DFT results

At the r2SCAN meta-GGA level, ordered Mg0.5Zn0.5S (No. 26) (remark: signs depend on the cell's orientation) shows a linear EO (Pockels) coefficient r33 of -0.41 pm/V, a linear EO (Pockels) coefficient r42 of 0.32 pm/V, a linear EO (Pockels) coefficient r13 of 0.30 pm/V, a linear EO (Pockels) coefficient r23 of 0.25 pm/V and a linear EO (Pockels) coefficient r51 of 0.24 pm/V.
At the r2SCAN meta-GGA level, Sr3Mg2Cu2P4 (No. 164) shows a mean on-site interatomic force constant (IFC) for Sr of 80 N/m, a mean on-site interatomic force constant (IFC) for Mg of 108 N/m, a mean on-site interatomic force constant (IFC) for Cu of 67 N/m and a mean on-site interatomic force constant (IFC) for P of 114 N/m.
At the r2SCAN with spin–orbit coupling level, free holes in BaAl2Te2Se2 (No. 66) shows an absolute Seebeck coefficient S(T = 300 K) at doping level N = 1e+18 cm⁻³ of 521 μV/K, an absolute Seebeck coefficient S(T = 300 K) at doping level N = 1e+19 cm⁻³ of 325 μV/K, an absolute Seebeck coefficient S(T = 300 K) at doping level N = 1e+20 cm⁻³ of 145 μV/K and an absolute Seebeck coefficient S(T = 300 K) at doping level N = 1e+21 cm⁻³ of 30 μV/K.
At the r2SCAN meta-GGA level, Nb 3d core-level photoemission in D0a NbPt3 (reference: niobium, in space group 229) shows a binding energy relative to the Fermi level of 204.17 eV, a core-level binding energy shift of 1.87 eV, a core-level binding energy shift due to initial-state effects of 1.93 eV and a final-state contribution to the core-level shift of -0.07 eV.
According to r2SCAN meta-GGA, CaCu2O4 (No. 88) has an electronic contribution to the dielectric constant of 8.08, an ionic contribution to the dielectric constant of 3.51, a refraction index of 2.84, an optical anisotropy Δn of 0.744, a sub-bandgap reflectance of 0.230 and an electronic polarizability of 12.8 Å³ per formula unit.
At the r2SCAN meta-GGA level, platinum disulphide (No. 227) (evaluated at temperature T = 300 K) shows a lattice thermal conductivity of 41 W/(m·K), a phonon thermal conductivity of the isotopically pure crystal of 43 W/(m·K), a lattice thermal conductivity at a grain size of 100 nm of 11 W/(m·K), a lattice heat diffusivity of 24 mm²/s, a heat capacity at constant volume (Cv) of 1.74 MJ/(m³ K) and a heat-capacity-weighted phonon–phonon linewidth in per cent of frequency of 0.22. Experiment gives PtS2 (P-3m1) a thermal conductivity of 85.6 W/(m K) (film, 4 nm, in the basal plane, 295 K, optothermal Raman).
According to r2SCAN with spin–orbit coupling, Ag4HgGe2S7 (No. 9) (remark: The undoped crystal's own electrons and holes change the coefficient by 10 μV/K or more up to 10¹⁹ per cm³ at 900 K, and the second set's often at heavier doping and lower temperature too. Those values, of which some even have their sign reversed, hang on the gap, and on giving electrons and holes the same relaxation time. r2SCAN usually makes a gap too narrow. HSE06 gives these bands a gap of 1.62 eV) has an undoped thermopower S at 600 K with relaxation time inversely proportional to the DOS of -733 μV/K and an undoped thermopower S at 900 K with relaxation time inversely proportional to the DOS of -470 μV/K.
At the r2SCAN+U level, lead manganese tungstate (No. 225) shows a heat of formation of -1.84 eV/atom.